First-principles data

monoclinic Ga₂O₃, (100) surface, t_film = 17.9 Å by DFT-PBEsol → conduction band minimum below the vacuum level 4.86 eV; vs observed: electron affinity = 4 eV (single crystal, (100) face, photoemission spectroscopy)
ZnYAsO in P4/nmm, No. 129, (100) surface, t_film = 5.9 Å by DFT (LDA) → conduction band minimum below the vacuum level 3.41 eV
AlCu₂ScO₄ in C2/m, No. 12, (010) surface, t_film = 7.6 Å by DFT (LDA) → conduction band minimum below the vacuum level 2.72 eV
lautite (CuAsS), (100) surface, t_film = 16.9 Å by DFT-r2SCAN → conduction band minimum below the vacuum level 4.21 eV
Mo₃SeS₅, ultrathin sheet by DFT-PBEsol (remark: doubtful) → conduction band minimum below the vacuum level 3.95 eV
wurtzite CdS in P6₃mc, No. 186, (10-10) surface, t_film = 7.3 Å by DFT-PBE → conduction band minimum below the vacuum level 4.35 eV; vs observed: CdS (P63mc): electron affinity = 4.5 eV
SnO₂ in P3₁21, No. 152, (0001) surface, t_film = 10.4 Å by DFT-r2SCAN → conduction band minimum below the vacuum level 5.45 eV; vs observed: SnO2 (P42/mnm): electron affinity = 4.8 eV
AlN in F-43m, (110) surface, 13.9 Å film by DFT-PBE → conduction band minimum below the vacuum level 2.96 eV; vs observed: AlN (wurtzite, P63mc): electron affinity = 1.9 eV (298 K)
ordered MoSe₀.₅S₁.₅ in Cm, No. 8, ultrathin sheet, 1L nanosheet by PBE0@PBE (remark: doubtful) → conduction band minimum below the vacuum level 3.11 eV
Si₃Ge₂Sn in P3m1, No. 156, (11-20) surface, hydrogen-terminated film, 8.1 Å thick by DFT-PBE → conduction band minimum below the vacuum level 3.38 eV
3C-SiC in F-43m, No. 216, (110) surface, hydrogen-terminated film, 4.6 Å thick by HSE06@PBE → conduction band minimum below the vacuum level 2.14 eV
ZnSiN₂ in R3m, No. 160, (11-20) surface, t_film = 6.2 Å by PBEsol+D3(BJ) → conduction band minimum below the vacuum level 4.21 eV
Sn₂CdO₃ in C2/m, No. 12, (100) surface, t_film = 4.6 Å by PBE0@PBE → conduction band minimum below the vacuum level 2.92 eV
C in Fd-3m, (111) surface, 12.3 Å film, hydrogen-capped by DFT-HSE06 → conduction band minimum below the vacuum level 0.84 eV
zinc-blende TaC, (110) surface, t_film = 6.8 Å by DFT-PBEsol → conduction band minimum below the vacuum level 4.18 eV
BiSb3Te6 in Cm, sheet, 1 layer by PBE+D3(BJ) → conduction band minimum below the vacuum level 4.22 eV
rock-salt RbCl, (001) surface, t_film = 6.5 Å by DFT-PBEsol → conduction band minimum below the vacuum level 1.23 eV; vs observed: RbCl (Fm-3m): electron affinity = 0.5 eV (film, photoelectric yield with synchrotron radiation)
Sr2SeS in P4/mmm, (110) surface, 9.3 Å film by HSE06@PBE → conduction band minimum below the vacuum level 1.71 eV
Cd₃S₂Se in P3m1, No. 156, (11-20) surface, t_film = 8.5 Å by HSE06@PBE → conduction band minimum below the vacuum level 4.20 eV
SnTiSr₂O₆ in P4/mbm, No. 127, (100) surface, t_film = 5.7 Å by DFT-PBE → conduction band minimum below the vacuum level 3.01 eV
Ga₃P₂As in P3m1, No. 156, (11-20) surface, t_film = 7.8 Å by HSE06@PBE → conduction band minimum below the vacuum level 3.86 eV
MgCd2S2Se in P3m1, (11-20) surface, 8.4 Å film by HSE06@PBE → conduction band minimum below the vacuum level 3.94 eV
CdSb in Pbca, (010) surface, 4.1 Å film by DFT-r2SCAN → conduction band minimum below the vacuum level 3.52 eV
AlGa₄P₂As₃ in R3m, No. 160, (11-20) surface, t_film = 7.8 Å by AM05 → conduction band minimum below the vacuum level 4.08 eV
WMoTe4 in Pmma, sheet, 1 layer by rSCAN → conduction band minimum below the vacuum level 3.77 eV
Bi₂Sb₂SeTe₂S₃, ultrathin sheet by DFT-r2SCAN → conduction band minimum below the vacuum level 4.86 eV
ordered SnS₁.₅Se₀.₅ in Cm, No. 8, ultrathin sheet, 1L nanosheet by r2SCAN+D3(BJ) (remark: doubtful) → conduction band minimum below the vacuum level 5.12 eV
InGaTeSe, sheet by DFT-PBE (remark: doubtful) → conduction band minimum below the vacuum level 4.15 eV
rutile MgF₂, (110) surface, t_film = 13.1 Å by r2SCAN+D4 → conduction band minimum below the vacuum level 2.41 eV
Al₂Bi₂Cu₂S₃Cl₈ in P6₃/m, No. 176, ultrathin sheet, number of layers: 2 by vdW-DF-C09 → conduction band minimum below the vacuum level 5.05 eV
CuInO2 in P3m1, (11-20) surface, 3.5 Å film by DFT-r2SCAN → conduction band minimum below the vacuum level 4.02 eV
As in Cmce, No. 64, ultrathin sheet, number of layers: 2 by PBE+D3 → conduction band minimum below the vacuum level 4.05 eV